DFT results

Calculations on MgPdTe (F-43m) with PET-MAD-S 1.6 (machine-learned potential) yield a bulk modulus K of 76 GPa.
With hybrid DFT (HSE06), we obtain for KRhF6 (R-3) (at 20 GPa) an atomic volume of 10.6 Å^3/atom.
Calculations on tantalum diboride (P6$_{3}$/mmc) with PET-OMat-S (machine-learned potential) yield an elastic constant C$_{44}$ of 225.8 GPa, a ν (Hill average) of 0.199, a polycrystalline longitudinal elastic wave velocity v$_{l}$ of 6.839 km s⁻¹, a transverse sound velocity v$_{t}$ of the polycrystalline aggregate of 4.194 km s⁻¹ and a θ$_{D}$^el of 643.1 K. Experiment gives TaB2 (P6/mmm) a Debye temperature of 545 K.
Calculations on Cu$_{7}$Al (Fm-3m) with AM05 yield an electronic density of states near the Fermi level (within about 0.2 eV) of 0.262 states/eV per atom.
With DFT-PBEsol, we obtain for rock-salt TiC (Fm-3m) (+2% uniaxial strain along [111]) an electronic density of states near the Fermi level (within about 0.2 eV) of 0.152 states/eV per atom, a mean carrier speed at the Fermi energy of 5.441 10⁵ m/s, a ΔE vs. the undeformed cell of 4.993 meV per atom and a uniaxial stress σ (positive in tension) of 8.342 GPa.
Calculations on Ga6AlN7 (R3m) with PET-MAD-S 1.6 (machine-learned potential) yield an elastic constant C$_{44}$ of 98.12 GPa, a ν (Hill average) of 0.254, an empirically estimated Vickers hardness of 17.09 GPa, a polycrystalline longitudinal elastic wave velocity v$_{l}$ of 7.733 km s⁻¹, a transverse sound velocity v$_{t}$ of the polycrystalline aggregate of 4.443 km s⁻¹ and a θ$_{D}$^el of 655.9 K.
With hybrid DFT (HSE06), we obtain for HfTaF$_{6}$ (Fm-3m) (remark: doubtful: a missing or small moment may come from starting with too little spin, or none) a calculated bandgap energy of 0.00 eV.
With MACE-MPA-0 (machine-learned potential), we obtain for ZrNi$_{6}$Al (P4/mmm) (pressure: 4 GPa) an atomic volume of 12.0 Å^3/atom.
With r2SCAN+D4, we obtain for 3R-copper(I) aluminate (+1.6% uniaxial deformation along [11-20]) (remark: without LO-TO splitting) a highest Γ-point phonon frequency of 776 1/cm. Experiment gives unstrained CuAlO2 (rhombohedral delafossite, R-3m) a highest zone-centre phonon of 767.2 cm⁻¹ (Raman spectroscopy).
Calculations on ScRhNiCu (F-43m) with DFT-PBEsol yield a frequency of the lowest Γ-point optical mode (negative values denote imaginary frequencies) of 144.9 1/cm.
With hybrid DFT (HSE06), we obtain for BAl2As2Sb (Pm) (remark: without LO-TO splitting) a highest Γ-point phonon frequency of 603 1/cm.
With hybrid DFT (HSE06), we obtain for LaSc$_{2}$LuO$_{6}$ (P3m1) (at the lattice parameters of LaY$_{2}$LuO$_{6}$) a calculated minimum direct energy gap of 4.890 eV.
Calculations on Si$_{2}$SSe$_{3}$ (C2) with r2SCAN+D3(BJ)-ATM yield a ΔH$_{f}$ of -0.58 eV per atom.
Calculations on NaH$_{2}$N (P-42$_{1}$m) (ε$_{biax}$ = -1% in the (001) plane) with rSCAN yield a calculated bandgap energy of 3.07 eV.
Calculations on CaAuO$_{2}$ (C2/m) with r2SCAN+D3(BJ)-ATM (remark: without LO-TO splitting) yield a highest Γ-point phonon frequency of 589 1/cm.
Calculations on TiNbSi$_{2}$As$_{2}$ (P4mm) with DFT-PBEsol yield a ΔH$_{f}$ of -0.71 eV per atom.
With DFT (r2SCAN), we obtain for BaPdZnIn (R3m) an a of 4.533 angstrom, a unit-cell edge length c of 18.13 angstrom, a density ρ of 6.546 g/cm³ and a ⟨d$_{NN}$⟩ of 2.886 angstrom.
With DFT-PBEsol, we obtain for W$_{4}$TiN$_{5}$ (P-6m2) an electronic density of states near the Fermi level (within about 0.2 eV) of 0.379 states/eV per atom, a shear modulus (VRH average) of 200.0 GPa, a VRH Young's modulus of 510.3 GPa, an elastic constant C$_{11}$ of 672.8 GPa, an elastic constant C$_{12}$ of 194.1 GPa and an elastic constant C$_{13}$ of 233.3 GPa.
Calculations on Mg$_{2}$CdZn$_{2}$Te$_{5}$ (Imm2) with DFT-PBEsol yield a ΔH$_{f}$ of -0.55 eV per atom.
With hybrid DFT (HSE06), we obtain for WMoSiGe$_{3}$ (Cm) (-1% uniaxial deformation along [100]) an atomic volume of 14.4 Å^3/atom.
With r2SCAN+rVV10, we obtain for 2H-molybdenum(IV) telluride an atomic volume of 25.7 Å^3/atom. Measurements on it find a volume of 24.96 Å³/atom (diffraction).
With hybrid DFT (HSE06), we obtain for MnO (Cmc21) (remark: doubtful: it relaxed to a cell whose proportions differ from the given one's by over 8%) an atomic volume of 13.2 Å^3/atom. Experiment gives MnO (Fm-3m) a volume of 10.99 Å³/atom (diffraction).
With HISS, we obtain for NiAgIn$_{4}$ (P4/mmm) (pressure: 6 GPa) an atomic volume of 20.1 Å^3/atom.
Calculations on RbNaZnF6 (P312) with optPBE-vdW yield an atomic volume of 17.9 Å^3/atom.
Calculations on elemental selenium (Cmcm) with HSE06+D3 yield a calculated bandgap energy of 1.55 eV. Experimentally, Se (grey selenium) has a band gap of 1.8 eV (300 K).
With DFT-PBEsol, we obtain for TaNi$_{6}$Zn (P-6m2) a ΔH$_{f}$ of -0.24 eV per atom.
Calculations on Ti$_{3}$Rh (Fm-3m) with HSE12s (remark: not the ground state) yield a maximum spin magnetic moment on a single atom of 1.626 μB, a ν (Hill average) of 0.276, a polycrystalline longitudinal elastic wave velocity v$_{l}$ of 6.420 km s⁻¹, a transverse sound velocity v$_{t}$ of the polycrystalline aggregate of 3.573 km s⁻¹ and a θ$_{D}$^el of 473.4 K.
With DFT-PBEsol, we obtain for Y$_{6}$Co$_{4}$NiPd (I4/mmm) an electronic density of states near the Fermi level (within about 0.4 eV) of 0.617 states/eV per atom, a spin polarization P close to the Fermi level of -5.19 % and a maximum spin magnetic moment on a single atom of 0.719 μB.
Calculations on TiSnPtSe$_{6}$ (P312) with vdW-DF2 (remark: without LO-TO splitting) yield a highest Γ-point phonon frequency of 197 1/cm.
Calculations on Cd$_{2}$ZnSeTe$_{2}$ (I-4m2) with PET-OMat-S+D3(BJ) (machine-learned potential) yield an atomic volume of 30.5 Å^3/atom.
Calculations on Ta$_{2}$SbAsO$_{10}$ (P-4) with DFT (r2SCAN) (remark: doubtful: two programs disagree under PBEsol) yield a reciprocal of the direction-averaged inverse hole effective mass of 2.803 m₀.
With DFT-PBEsol, we obtain for strontium monoaluminate (Pnma) (pressure: 10 GPa) (remark: without LO-TO splitting) a highest Γ-point phonon frequency of 783 1/cm.